[MACE-MPA-0 (machine-learned potential)] monoclinic Fe5GeNi6 (#12): B0 = 176 GPa
[DFT-PBEsol] tetragonal CdS2Zn (#123), lattice fixed to that of CdZnSe2: B0 = 45 GPa
[PET-MAD-S 1.6 (machine-learned potential)] zincblende magnesium selenide: B0 = 47 GPa [measured: MgSe (Fm-3m): bulk modulus = 62.8 GPa (powder, energy-dispersive X-ray diffraction under pressure)]
[DFT-PBEsol] tetragonal Hg4MgSTe4 (#119): B0 = 43 GPa
[DFT-PBEsol] trigonal Cl6CsHgIn (#149): B0 = 16 GPa
[PET-OMAD-S (machine-learned potential)] tetragonal Nb2Pt3 (#139): B0 = 220 GPa
[PET-OMat-S (machine-learned potential)] cubic Ge6N6NiZn (#225): B0 = 29 GPa
[MACE-MPA-0 (machine-learned potential)] tetragonal Fe2Ga2Ir2TaZr (#115): B0 = 198 GPa
[MACE-MPA-0 (machine-learned potential)] monoclinic Pd2PtSi4Zr (#6): B0 = 122 GPa
[CHGNet 0.3.0 (machine-learned potential)] rhombohedral zinc hexafluorozirconate (#166), lattice fixed to that of CdZrF6: B0 = 67 GPa
[MACE-MPA-0 (machine-learned potential)] trigonal Ca2O3Y (#164): B0 = 107 GPa
[PET-MAD-S 1.6 (machine-learned potential)] monoclinic Pb2SSnSrTe3 (#6): B0 = 33 GPa